HSE06@PBE run on ordered Mg₀.₅Zn₀.₅O(112̄0) slab (P3m1), 8.2 Å thin film finished: computed smallest direct gap = 3.899 eV; vs experiment: Mg0.5Zn0.5O (alloy, P63mc): band gap 4.5 eV (film)
DFT-PBEsol run on ordered In₂Sc₀.₅Al₀.₅As₂N (P3m1) finished: density = 5.304 g/cm³, mean distance to the nearest neighbour = 2.310 Å, lattice constant a = 3.978 Å, lattice constant c = 19.62 Å, mean distance from N to its nearest neighbour = 1.945 Å, mean distance from As to its nearest neighbour = 2.532 Å
DFT-PBE run on ReMoS₃Se (Pm) finished: density of states within about 0.2 eV of the Fermi level = 0.459 states/eV per atom
DFT (LDA) run on SnZrS₂Se₂ (Pm), two-dimensional crystal, 3-layer stack finished: density of states within about 0.2 eV of the Fermi level = 0.203 states/eV per atom
PBE+D3(BJ) run on BiSbTe₃ (R3m), two-dimensional crystal, 3-layer stack finished: computed smallest direct gap = 0.341 eV
DFT-PBE run on ordered Mg₀.₅Cd₀.₂₅Zn₀.₂₅S (I4̄2m), Cu_{Zn}, +1.2% biaxial strain in the (001) plane, 1/4 doping finished: net spin moment of the cell = 0.999 μB, largest spin moment on one atom = 0.375 μB
WC run on WGe₂(001) slab (I4/mmm), 4.1 Å thin film finished: density of states within about 0.2 eV of the Fermi level = 1.251 states/eV per atom
DFT-PBEsol run on Hf₃Si₃N₈ (R3), neutral Hᵢ, 28-atom host supercell finished: largest shift of a host atom = 0.295 Å
DFT-PBEsol run on ordered Hf₀.₅Zr₀.₅O₂ (I4₁/a), neutral v_{O}, relative to the pure elements, supercell of 24 atoms finished: formation energy = 6.11 eV
revPBE run on cubic double perovskite OsCaBa₂O₆ finished: magnetic moment = 0.18 μB per atom
WC run on ordered Ge₀.₇₅Sn₀.₂₅(110) slab (C2/m), 8.0-Å-thick slab passivated with hydrogen finished: electron affinity = 3.52 eV
DFT-PBE run on PdTiZr₂Si₄ (Pm), Ga_{Si} (site 2 of 4), Ga doping level: 6.25% finished: density of states within about 0.4 eV of the Fermi level = 0.550 states/eV per atom
PET-OMat-S (machine-learned potential) run on In₂Au₂CuAg₃ (Pmm2) finished: volume = 18.9 Å³ per atom
DFT-r2SCAN run on ScAlN2 (R3m), (11-20) surface, 11.5 Å film finished: ionization energy = 4.22 eV
PBE+D3(BJ) run on HfSnSe4 (P-3m1) finished: lattice constant a = 3.773 Å, lattice constant c = 12.18 Å
DFT-HSE06 run on InAl2PAs2 (Imm2), (100) surface, 6.1 Å film finished: computed band gap = 1.05 eV
DFT-PBEsol run on L12 Fe₃Al finished: density of states within about 0.2 eV of the Fermi level = 0.614 states/eV per atom, mean Fermi velocity = 2.818 10⁵ m/s, spin polarisation near the Fermi level = -13.09 %, largest spin moment on one atom = 2.276 μB; vs experiment: Fe3Al (Fm-3m): ordered moment 1.46 μB (for Fe, Fe II site, average)
MACE-MPA-0 (machine-learned potential) run on ZrTiSi4 (Amm2), As substituting for Si (site 4 of 4), 1 in 20 finished: substitution energy = 0.06 eV
WC run on trigonal kalsilite (AlKSiO₄), Ba_{K}, Ba doping level: 25% finished: net spin moment of the cell = 0.920 μB, largest spin moment on one atom = 0.041 μB
DFT-PBEsol run on Mo₂W(110) slab (I4/mmm), 11.1 Å thin film finished: work function = 4.68 eV
DFT-PBEsol run on KSbO₂(001) slab (C2/c), 11.5 Å thin film finished: ionization energy = 4.47 eV
WC run on Al₅Co₂(100) slab (C2/m), 8.4 Å thin film finished: computed band gap = 0.00 eV
HSE06@PBE run on AlBP₂ (P3m1) finished: computed band gap = 1.19 eV
DFT-PBE run on Zr₂HfN₃ (P3̄m1) finished: density of states within about 0.4 eV of the Fermi level = 0.313 states/eV per atom
r2SCAN+D3(BJ) run on ordered W₀.₅Mo₀.₅Te₂ (Pmn2₁), two-dimensional crystal, 2-layer stack finished: density of states within about 0.2 eV of the Fermi level = 0.159 states/eV per atom
PET-OMAD-S (machine-learned potential) run on Ge2Si (P3m1), As substituting for Si (site 3 of 4), 1 in 12 finished: substitution energy = 0.47 eV
SevenNet-l3i5 (machine-learned potential) run on PdFe3 (Fm-3m), (110) surface, 6.2 Å film finished: surface energy = 2.47 J/m²
WC run on HfVN2 (P3m1), neutral V vacancy, under +2.4% of biaxial strain in the (0001) plane, 36-atom cell, from the pure elements (remark: doubtful: it includes the strain energy of another functional's geometry) finished: formation energy = 2.57 eV
DFT-PBEsol run on ordered Si₀.₅Ge₂.₅N₄ (R3̄m) finished: hole mass (harmonic mean over directions) = 0.748 m_e, energy of mixing from Si3N4 and Ge3N4 in the Fd-3m structure = -0.468 meV/atom
optB88-vdW run on LaSi₂NbO₈(100) slab (I4̄m2), 3.4 Å thin film finished: ionization energy = 6.75 eV
PET-OMat-S (machine-learned potential) run on MnNi (R3̄m) finished: volume = 10.7 Å³ per atom; vs experiment: MnNi (P4/mmm): volume 11.89 Å³/atom (diffraction)
PBE0@PBE run on wurtzite AlN (P63mc), (10-10) surface, 5.4 Å film finished: electron affinity = 2.50 eV; vs experiment: AlN (P63mc): electron affinity 1.9 eV